DFT results

In the lab, unstrained InP (zinc blende, F-43m) shows a highest zone-centre phonon of 302 cm⁻¹ (confocal micro-Raman). At the HSE06 level, zinc-blende InP (space group F-43m) (+3.6% shear, axes [001] and [110]) (remark: without LO-TO splitting) shows a maximum zone-center phonon frequency (no LO-TO splitting) of 304 cm-1.

According to PBEsol, TiZn₆Rh (space group Fm-3m) has a calculated band gap Eg of 0.00 eV.

At the r²SCAN level, Cs₂K₃NaH₄Br₂ (space group Amm2) shows a formation energy per atom of -0.84 eV per atom.

As measured, MoS2 (P63/mmc) has a thermal conductivity of 50 W/(m K) (multilayer, approximate), a thermal conductivity of 105 W/(m K) (in the basal plane, 295 K, beam-offset time-domain thermoreflectance) and a thermal conductivity of 4.75 W/(m K) (along c, 295 K, time-domain thermoreflectance). At the rVV10 level, 3R-MoS₂ (space group R3m) shows a lowest zone-center optical phonon frequency (negative if imaginary) of 269.6 cm-1, a mean κ_lat (T = 300 K) of 54.35 W m⁻¹ K⁻¹, a κL perpendicular to c at 300 K of 79.57 W m⁻¹ K⁻¹, a lattice thermal conductivity κL along c at 300 K of 3.918 W m⁻¹ K⁻¹ and an isotopically pure lattice thermal conductivity κ_pure at 300 K, averaged over x, y and z of 63.61 W m⁻¹ K⁻¹.

According to PET-OMAD-S (machine-learned potential), Mg₃Y₆Al₂In (space group Immm) (+3% shear, axes [010] and [001]) has a strain energy per atom of 3.608 meV per atom and a shear stress of 1.561 GPa.

According to r²SCAN, AgCu₅ (space group P4/mmm) (uniaxial strain ∥ [110]: +0.75%) has a lowest zone-center optical phonon frequency (negative if imaginary) of 80.18 cm-1.

According to r²SCAN, NbCu₂ (space group P6/mmm) (under 12 GPa pressure) has a unit-cell parameter a of 4.175 Å, a cell length c of 2.539 Å, a ρ of 9.534 g/cc, an average nearest-neighbor distance ⟨dNN⟩ of 2.453 Å and a mean bond length between the Cu site and its 11 nearest neighbours of 2.605 Å.

According to MN12-SX, Al₃PAs₂ (space group Imm2) (under 2 GPa pressure) has a calculated band gap Eg of 2.17 eV.

At the r²SCAN level, Hg₆SSeTe₄ (space group P3m1) (remark: without LO-TO splitting) shows a maximum zone-center phonon frequency (no LO-TO splitting) of 240 cm-1.

According to r²SCAN, CoB (space group P6₃/mmc) has an elastic stiffness constant C13 of 230.0 GPa, an elastic stiffness constant C33 of 415.2 GPa, an elastic stiffness constant C44 of 194.1 GPa, a Poisson's ratio (Voigt–Reuss–Hill average) of 0.285, a polycrystalline longitudinal sound velocity of 8.341 km s⁻¹ and an aggregate shear-wave velocity VS of 4.573 km s⁻¹.

At the r²SCAN+SOC level, CrTi₂SiC₄ (space group P3m1) shows a net magnetic moment μ of 0.25 μB/atom.

At the PBEsol level, Cu2TlAlS4 (space group I-4) shows a V/N of 19.8 Å³/atom.

According to MS1, Hg₃ZnS₄ (space group P-43m) has a calculated band gap Eg of 0.30 eV.

In experiments on NbAu2 (P6/mmm) at ambient pressure, the volume is 16.69 Å³/atom (diffraction). According to LAK, NbAu₂ (space group P6/mmm) (under 4 GPa pressure) has a V/N of 17.7 Å³/atom.

At the PBEsol0 level, BiTeSe (space group C2/m) shows a calculated band gap Eg of 1.19 eV.

According to PBEsol, Ca₂Pt₃Ag (space group R-3m) (at the lattice parameters of Ca₂Pt₃Cu) has an intrinsic resistivity at 300 K of 21.6 uOhm cm.

At the r²SCAN+D3(BJ)-ATM level, Cs3CuF6 (space group P-1) (at 2 GPa) shows a V/N of 19.3 Å³/atom.

At the r²SCAN level, Y₃PdAl₃Ge₂ (space group P-62m) shows a formation energy per atom of -0.90 eV per atom.

According to DSH, Sr₄Br₃Cl₅ (space group Pm) (+5.4% shear, axes [100] and [010]) has a calculated Eg^dir of 8.043 eV.

At the HSE06 level, HfIn₂Tl (space group I-4m2) (remark: without LO-TO splitting) shows a maximum zone-center phonon frequency (no LO-TO splitting) of 152 cm-1.

According to r²SCAN, Nb₄Ni₄SiGe₃ (space group I4mm) (uniaxial strain ∥ [110]: -0.75%) has a V/N of 14.0 Å³/atom.

At the r²SCAN level, Ag₄SrP₂ (space group R-3m) shows a V/N of 19.9 Å³/atom.

As measured, MnGa4 (Im-3m) has an ordered moment of 0.8 μB (for Mn, at 1.5 K, by neutron powder diffraction, on a polycrystal). According to r²SCAN, MnGa₄ (space group Im-3m) has a near-Fermi-level density of states (DOS, window half-width ≈ 0.4 eV) of 0.244 states/eV per atom and a maximum site-projected spin moment of 1.976 μB.

At the r²SCAN level, Ba4Ge3O10 (space group I4/mmm) shows a V/N of 13.2 Å³/atom.